Calculated properties

Calculations on Zr2Mo3Ni (R-3m, No. 166) with SevenNet-l3i5 (machine-learned potential) yield a lowest zone-center optical phonon frequency (negative if imaginary) of 75.65 cm^-1.

Calculations on BaYZn2Ga2 (P-3m1, No. 164) with GGA-PBEsol yield a cell volume per atom of 23.1 Å³ per atom.

Calculations on HfNi2Sb (Fm-3m, No. 225) with DFT-LDA yield an electronic DOS in a window of about ±0.2 eV centered on the Fermi energy of 0.342 states/eV per atom and a Fermi velocity averaged over the Fermi surface of 6.584 10⁵ m/s.

Calculations on AgSnSb (P3m1, No. 156) with r²SCAN yield a cell parameter a of 4.191 Å, a unit-cell parameter c of 5.046 Å, a density ρ of 7.535 g/cm3, an average nearest-neighbour interatomic distance of 2.929 Å, a shortest Sn–neighbor distance in the first coordination shell of 2.957 Å and a longest center-to-vertex distance in the Sn coordination polyhedron of 2.970 Å.

With HSE06@PBE, we obtain for RbTe (Pbam, No. 55) (+2.4% uniaxial strain along [100], other dimensions held) a calculated band gap E_g of 1.59 eV.

Calculations on a two-dimensional structure of Si5P (on the lattice of As5P) with HSE yield a calculated band gap E_g of 0.00 eV.

With AM05, we obtain for ZnCuAl4O8 (F-43m, No. 216) (at 8 GPa) an electronic DOS in a window of about ±0.4 eV centered on the Fermi energy of 0.256 states/eV per atom, a spin polarisation near the Fermi level of -63.94 % and a largest local magnetic moment (spin contribution) of 0.601 μB.

With r²SCAN, we obtain for Ni2PdAuSn2 (P4/nmm, No. 129) an electronic DOS in a window of about ±0.4 eV centered on the Fermi energy of 0.555 states/eV per atom.

Calculations on MnPtNiAl (F-43m, No. 216) (at 4 GPa) with GGA-PBEsol yield a magnetic moment of 1.03 Bohr magnetons per atom.

Calculations on Fe3Co4Ge (P4/mmm) with LAK yield a cell volume per atom of 12.2 Å³ per atom.

Calculations on Pt3Co5Pd2 (P3m1, No. 156) with GGA-PBEsol yield a cell volume per atom of 12.9 Å³ per atom.

With vdW-DF2, we obtain for Ni7GeSi6 (P4/mmm, No. 123) (remark: doubtful: it includes the strain energy of another functional's geometry) a formation energy of 0.15 eV atom⁻¹.

Calculations on FeCoPtNi (P2/m, No. 10) (+1% biaxial strain in the (100) plane) with PET-OMat-S (machine-learned potential) yield an energy difference ΔE with respect to the unstrained lattice of 2.836 meV atom⁻¹ and a mean in-plane normal stress in the tension-positive convention of 3.589 GPa.

With r²SCAN, we obtain for Hf3ScGe4Sb4 (P-1, No. 2) a density ρ of 9.025 g/cm3, an average nearest-neighbour interatomic distance of 2.826 Å, a cell parameter a of 7.599 Å, a length of lattice vector b of 7.604 Å and a unit-cell parameter c of 9.445 Å.

In the lab, SnTe0.2Se0.8 (alloy, Pnma) at ambient pressure shows an optical gap of 0.6 eV (298 K, Te content approximately 20%, near solubility limit). With PBEsol+D3, we obtain for ordered SnTe0.2Se0.8 (C2/m, No. 12) (at 3 GPa) a calculated band gap E_g of 0.00 eV.

Calculations on NpAsTe (P4/nmm) (+3% uniaxial strain along [001], other dimensions held) with GGA-PBEsol yield an average nearest-neighbour interatomic distance of 2.982 Å, a shortest As–neighbor distance in the first coordination shell of 2.867 Å and a longest center-to-vertex distance in the As coordination polyhedron of 3.005 Å.

Calculations on Co5Ga6 (Immm, No. 71) with PET-OMat-S (machine-learned potential) yield a lowest zone-center optical phonon frequency (negative if imaginary) of 102.0 cm^-1.

Measurements on MoO3 (Pnma) find a volume of 12.69 Å³/atom (diffraction). With rev-vdW-DF2, we obtain for MoO3 (Cmcm) a cell volume per atom of 12.7 Å³ per atom.

In the lab, GaN (P63mc) shows a volume of 11.52 Å³/atom (diffraction). With GGA-PBEsol, we obtain for rock salt GaN (Fm-3m, No. 225) a cell volume per atom of 9.4 Å³ per atom.

With HSE12s, we obtain for φ-AgIn2 an electronic DOS in a window of about ±0.2 eV centered on the Fermi energy of 0.330 states/eV per atom.

Calculations on ZnSnAsP (I212121) (+2.4% uniaxial strain along [100]) with r²SCAN yield an effective mass of electrons of 0.05 m0.

Calculations on CsRbBa2P2 (P-4m2) with HSE yield an elastic stiffness c33 of 44.01 GPa, an elastic stiffness c44 of 3.81 GPa, a Poisson's ratio (Voigt–Reuss–Hill average) of 0.355, a polycrystalline longitudinal sound velocity of 2.938 km/s, a transverse sound velocity v_t of the polycrystalline aggregate of 1.394 km/s and an elastic-constant Debye temperature T_D of 136.0 K.

With HSE, we obtain for GaAl3N2As2 (Cm) (-1.5% biaxial strain in the (010) plane, other dimensions held) a calculated direct band gap of 0.901 eV.

Calculations on CrP2Se6 (R3) (-1.5% biaxial strain in the (0001) plane) with HSE yield a magnetic moment of 0.22 Bohr magnetons per atom.